Q: What does r²SCAN give for the pyrochlore Bi$_{2}$Sn$_{2}$O$_{7}$(110) surface [Fd$\bar{3}$m, no. 227] (remark: may be polar)?
A: The surface energy is 1.19 J/m^2.

Q: What does r²SCAN give for SrCaMgAl3Si3P [Pm]?
A: The theoretical density is 2.62 g/cm^3, the formation energy with respect to competing phases is 30 meV per atom and the energy of cohesion is 3.90 eV per atom.

Task: estimate the r²SCAN result for Ca$_{2}$HgAs$_{2}$ [Cmc2$_{1}$, no. 36].
Answer: theoretical density 5.64 g/cm^3, formation energy with respect to competing phases 6 meV per atom and energy of cohesion 3.10 eV per atom

Task: estimate the phonons alone in PBEsol, with the spins held in order, at 300 K result for KMn2As2 [I4/mmm] (remark: relaxed again to a volume 10% smaller than its try's).
Answer: ρ$_{ph}$(300 K) 85.24 uOhm cm and phonon-limited electron MFP at room temperature 4.0 nm

Q: What does TASK give for Sc$_{3}$Al$_{3}$C$_{2}$O$_{5}$ [P6$_{3}$/mmc, no. 194]?
A: The computed VBM–CBM gap is 0.90 eV.

Task: estimate the r2SCAN+rVV10 result for the Sc$_{3}$AsSe$_{3}$(100) surface [I4$_{1}$32, no. 214].
Answer: surface energy 0.69 J/m^2

Q: What does HSE06, with r2SCAN's spin-orbit correction give for SrBi2Se4 [R-3m]?
A: The computed photodiode E$_{g}$ is 0.58 eV.

Q: What does r²SCAN give for Li$_{2}$Pb$_{2}$O$_{5}$ [C2/m, no. 12] (NM calculation)?
A: The formation energy is -1.35 eV per atom.

Experiment gives KVO3 (Pbcm) a band gap of 3.1 eV (powder, 295 K, diffuse reflectance).
Q: What does HSE give for KVO3 [C2/c]?
A: The computed VBM–CBM gap is 4.85 eV.

Q: What does r²SCAN give for PtCu$_{5}$Zn$_{3}$ [Imm2, no. 44]?
A: The V/N is 12.6 A^3/atom.

Q: What does r2SCAN with independent particles and HSE06's gap, where absorption reaches 1 per μm give for ZnGa$_{4}$Se$_{5}$ [P3m1, no. 156]?
A: The photon energy at which the absorption coefficient reaches 1 μm⁻¹ is 1.67 eV.

Q: What does r²SCAN give for Cu$_{3}$Zn$_{2}$AsO$_{6}$ [R$\bar{3}$c, no. 167]?
A: The incompressibility is 155 GPa.

Task: estimate the r2SCAN+rVV10 result for Ag$_{2}$HgSiTe$_{2}$Se$_{2}$ [C2, no. 5].
Answer: theoretical density 6.44 g/cm^3, formation energy with respect to competing phases 67 meV per atom and energy of cohesion 2.98 eV per atom

Q: What does r2SCAN+rVV10 give for Tl4WO5 [P1] (no spin)?
A: The theoretical density is 8.17 g/cm^3 and the energy of cohesion is 4.59 eV per atom.

Task: estimate the HSE result for As2Se5 [Fdd2].
Answer: computed minimum vertical gap between the valence and conduction bands 2.46 eV

Q: What does HSE06 with independent particles give for rhombohedral FeF3 [R-3c] (wavelength: 193)?
A: The electronic contribution to the relative permittivity from HSE06 bands at the independent-particle level is 2.40 and the Abbe value based on the HSE06 electronic structure is 35.2.

When ScBO3 (R-3c) is measured, the linear thermal expansion coefficient is 1.24 10⁻⁶/K (calcite type, in the basal plane, 298 K).
Task: estimate the r²SCAN result for calcite-type ScBO$_{3}$.
Answer: mean linear thermal expansion coefficient at room temperature within the full quasi-harmonic approximation (r2SCAN) 5.1 10⁻⁶/K, fraction of the positive contribution to thermal expansion canceled by modes with negative Grüneisen parameters at room temperature (r2SCAN) 4 % and ratio of lattice thermal conductivity to coefficient of linear thermal expansion at room temperature (r2SCAN) 3.61 MW/m

Q: What does r2SCAN+rVV10 give for CoSn3F3 [Im-3]?
A: The V/N is 16.7 A^3/atom.

Task: estimate the GGA-PBEsol result for W$_{4}$Al$_{3}$B$_{4}$ [Immm, no. 71].
Answer: formation energy -0.33 eV per atom

Q: What does DD-r2SCANH with spin-orbit coupling give for Hg$_{3}$V$_{2}$O$_{6}$ [C2/m, no. 12]?
A: The DD-r2SCANH minimum direct gap minus fundamental gap is 0.00 eV.

Q: What does r2SCAN, from the optical spectrum give for Li$_{4}$ZrGa$_{6}$Al$_{9}$ [R$\bar{3}$m, no. 166]?
A: The free-carrier plasma energy is 5.44 eV.

Q: What does Boltzmann equation in PET-MAD, on a structure that the potential relaxed and DFT didn't give for Na$_{4}$CaC$_{3}$N$_{6}$ [Im$\bar{3}$m, no. 229] (temperature: 300)?
A: The phonon ⟨Γ/ω⟩ at room temperature (MLIP, BTE) is 11.74 %.

Task: estimate the r²SCAN result for Co$_{6}$Al$_{5}$Ge [Cmmm, no. 65].
Answer: computed VBM–CBM gap 0.00 eV

Task: estimate the HSE06 with spin-orbit coupling where it matters, at 300 K result for InS [C2/m, no. 12] (carriers: electrons).
Answer: HSE06 electron DOS mass 0.60 m0